Simulation summary

Task: estimate the r²SCAN+rVV10 result for monoclinic lead(II) metavanadate in Cm.
Answer: volume 12.7 Å³ per atom

Q: What does r²SCAN+rVV10 give for orthorhombic sodium palladium antimonide (Na2PdSb2) in Cmcm?
A: The volume is 26.1 Å³ per atom.

Task: estimate the r²SCAN+rVV10 result for rhombohedral lutetium zirconium nitride (LuZr2N) in R3m.
Answer: volume 18.7 Å³ per atom

Task: estimate the r²SCAN+rVV10 result for Zn5Sb2Br4 in C2.
Answer: volume 31.7 Å³ per atom

Q: What does r²SCAN+rVV10 give for trigonal diboron trioxide in P32?
A: The volume is 11.8 Å³ per atom.
In the lab, B2O3 (P3121) shows a volume of 9.05 Å³/atom (diffraction).

Q: What does r2SCAN meta-GGA give for hexagonal zirconium antimonide (Zr5Sb3) in P63/mcm?
A: The volume is 22.6 Å³ per atom.

Q: What does r2SCAN meta-GGA give for cubic Sc-Rh-In compound ScRh2In in Fm-3m?
A: The volume is 16.3 Å³ per atom.

Task: estimate the r²SCAN+rVV10 result for tetragonal barium lanthanum chromium sulfide (BaLaCrS4) in I4mm.
Answer: volume 23.1 Å³ per atom